Calculated properties

TaMoN₂ (tantalum molybdenum nitride) (Pmm2, No. 25); PW91; theoretical energy band gap 0.00 eV
Pb₂ZrTiO₆ (lead zirconium titanium oxide) (I4/m, No. 87), +3% biaxial strain in the (001) plane; PBE (remark: doubtful: the result may have an error that comes from the set-up or the analysis); electron effective mass m* 0.86 m_0
alpha-PbO2-type SnO₂ (Pbcn, No. 60); PBEsol (remark: without LO-TO splitting); highest phonon wavenumber at q = 0 (without LO–TO splitting) 713 cm⁻¹ [measured: SnO2 (rutile, P42/mnm): highest zone-centre phonon = 779.2 cm⁻¹ (powder, Raman)]
NaLiTa2O6 (R3); mBJ; orientationally averaged effective hole mass (harmonic average) 3.617 m_0
CoNi₄Si₁₀ (cobalt nickel silicide) (I4/m, No. 87), +2% biaxial strain in the (001) plane; GFN1-xTB (tight binding); strain energy 1.436 meV per atom; half-trace of the in-plane stress tensor (compression negative) 1.002 GPa
LiMgAgSn (F-43m); optB88-vdW (remark: without LO-TO splitting); highest phonon wavenumber at q = 0 (without LO–TO splitting) 308 cm⁻¹
K4SnS4 (P-43m), +1.5% biaxial strain in the (001) plane; PBE0@PBE; theoretical energy band gap 3.49 eV
NbO2 (C2/m), +2.4% biaxial strain in the (100) plane; PBEsol; density of electronic states g(E) within roughly 0.4 eV on either side of the Fermi level 0.324 states/eV per atom; strain energy 7.818 meV per atom; half-trace of the in-plane stress tensor (compression negative) 3.964 GPa